diffusion Monte Carlo on cohesion (with LDA's fixed nodes, against r2SCAN) run on CsBeAsO4 (Pna21) finished: ΔE_coh (DMC − DFT) = -0.01 eV/atom
r2SCAN meta-GGA run on V3Mo2B6(010) surface (Cmmm) finished: electron work function = 4.69 eV
r2SCAN meta-GGA run on Ru4Ir5 (R-3m) finished: shear modulus = 227 GPa, Young's modulus = 564 GPa
HSE06+D3 run on CsAuTe (Pmma) finished: volume per atom = 37.1 Å³ per atom; vs lab value: volume = 39.55 Å³/atom (diffraction)
r2SCAN meta-GGA run on BaIn6 (P4/nbm), (111) surface (remark: perhaps lowered by a distortion) finished: surface energy σ = 0.54 J/m2
r2SCAN+rVV10 run on Cd2Ge2Sb3P (C2) finished: formation energy from the elements = -0.01 eV/atom
r2SCAN meta-GGA run on NaCr2S4 (P2/m) finished: ρ = 3.06 g cm⁻³, decomposition energy (negative if stable) = 49 meV atom⁻¹, crystal binding energy relative to isolated atoms = 3.89 eV/atom, Fermi-level density of states = 0.46 per eV per atom
r2SCAN+rVV10 run on LaTh3N4 (Cmmm) finished: net magnetization = 0.00 μ_B/atom
HSE06 hybrid DFT run on Ca3Ir2Ge3 (Cmcm) finished: theoretical E_g = 0.00 eV
r2SCAN meta-GGA run on Sr2NiRh2 (Cmce) finished: volume per atom = 21.9 Å³ per atom
r2SCAN meta-GGA run on Cd4Se3S (Pmn21) finished: volume per atom = 27.9 Å³ per atom
DFT (PBEsol) run on Hf5AgSn3(0001) surface (P63/mcm) finished: surface energy σ = 1.67 J/m2